First-principles data

rMS-RPBEl predicts that ZnBeSeTe (space group Pmm2, No. 25) (ε_[001] = +1.5%, uniaxial) has a cell volume per atom of 23.1 Å3/atom. PET-OMat-S (machine-learned potential) predicts that AgSr2 (space group Pnnm, No. 58) (at a pressure of 2 GPa) has a cell volume per atom of 39.8 Å3/atom. LDA gives InPtMg (space group F-43m, No. 216) a cell volume per atom of 20.3 Å3/atom. PBEsol gives AgPd3 (space group Cmmm, No. 65) a cell volume per atom of 15.0 Å3/atom. PBEsol gives Ga2In2AsP3 (space group R3m, No. 160) a cell volume per atom of 23.5 Å3/atom. MACE-MPA-0+D3(BJ) (machine-learned potential) predicts that CdI2-type vanadium(II) iodide has a cell volume per atom of 32.4 Å3/atom. r2SCAN predicts that InRhPtHf (space group F-43m, No. 216) has a cell volume per atom of 17.3 Å3/atom. LDA predicts that Al2Ir2LaB (space group P4/mmm, No. 123) has a cell volume per atom of 16.2 Å3/atom. PBEsol gives Zn3Hg3Se4Te2 (space group Cm, No. 8) (at a pressure of 0.5 GPa) a cell volume per atom of 27.1 Å3/atom. PBEsol gives Sb4GaNAs4 (space group I-4, No. 82) a cell volume per atom of 23.4 Å3/atom. PET-OMAD-S (machine-learned potential) gives PtNi3Si8 (space group Pm-3m, No. 221) a cell volume per atom of 13.8 Å3/atom. PBEsol predicts that Zn3STe2 (space group Imm2, No. 44) has a cell volume per atom of 24.7 Å3/atom. PBEsol gives Al4La3Ge2 (space group P-62m, No. 189) a cell volume per atom of 22.4 Å3/atom. PET-OMat-S+D3(BJ) (machine-learned potential) gives Ba2LaRuO6 (space group R-3) (+1% uniaxial strain along [0001]) (remark: not the ground state) a cell volume per atom of 15.8 Å3/atom. When unstrained Ba2LaRuO6 (P-1) is measured, the volume is 15.59 Å³/atom (diffraction). LDA predicts that GeTe2 (germanium ditelluride) (space group P2_1/c, No. 14) (at a pressure of 6 GPa) has a cell volume per atom of 25.8 Å3/atom. MS2 predicts that LaSnO (space group P4/nmm) has a cell volume per atom of 22.9 Å3/atom. r2SCAN+rVV10 predicts that FeAuF6 (space group R-3) (+0.8% biaxial strain in the (10-10) plane) has a cell volume per atom of 12.9 Å3/atom. HSE06+D3(BJ) predicts that MoSTe (space group Cm) (+3% uniaxial strain along [010]) has a cell volume per atom of 20.4 Å3/atom. PBEsol predicts that RhNaO2 (space group R3m, No. 160) has a cell volume per atom of 11.0 Å3/atom. Experimentally, RhNaO2 (R-3m) has a volume of 10.75 Å³/atom (diffraction). r2SCAN gives In3GaAl2N6 (space group P3m1) a cell volume per atom of 13.1 Å3/atom. LDA gives Mo4W3Ta (space group Pmmm, No. 47) a cell volume per atom of 15.4 Å3/atom. r2SCAN gives AlInPSb (space group R3m, No. 160) (ε_[1-100] = +2.4%, uniaxial) a cell volume per atom of 27.8 Å3/atom. PET-MAD-S 1.6 (machine-learned potential) gives BaN2 (barium diazenide) (space group C2/c, No. 15) a cell volume per atom of 18.2 Å3/atom. As measured, it has a volume of 18.39 Å³/atom (295 K, diffraction). PBEsol gives Ga5RuLa (space group P4/mmm, No. 123) a cell volume per atom of 19.0 Å3/atom. vdW-DF3-opt1 gives Ti4Si3Ge (space group Cmmm, No. 65) a cell volume per atom of 14.7 Å3/atom. HSE06 predicts that VHfSi2O7 (space group C2, No. 5) (at a pressure of 1.5 GPa) has a cell volume per atom of 11.6 Å3/atom. PBEsol predicts that AlTa (space group Cmmm, No. 65) has a cell volume per atom of 16.4 Å3/atom. HSE06 gives Pb4SiGe3 (space group P3m1, No. 156) a cell volume per atom of 31.1 Å3/atom. SevenNet-l3i5+D3(BJ) (machine-learned potential) predicts that Ge4SF6 (space group R3, No. 146) (at a pressure of 4.5 GPa) (remark: doubtful: it relaxed to a cell whose proportions differ from the given one's by over 8%) has a cell volume per atom of 15.2 Å3/atom. BEEF-vdW gives orthorhombic CuSrO2 a cell volume per atom of 14.2 Å3/atom. PET-MAD-S 1.6 (machine-learned potential) gives CoHf2N (space group Cmcm, No. 63) a cell volume per atom of 13.7 Å3/atom. PBEsol gives SnPb2Mg2S5 (space group R3m, No. 160) (at a pressure of 2 GPa) a cell volume per atom of 21.4 Å3/atom.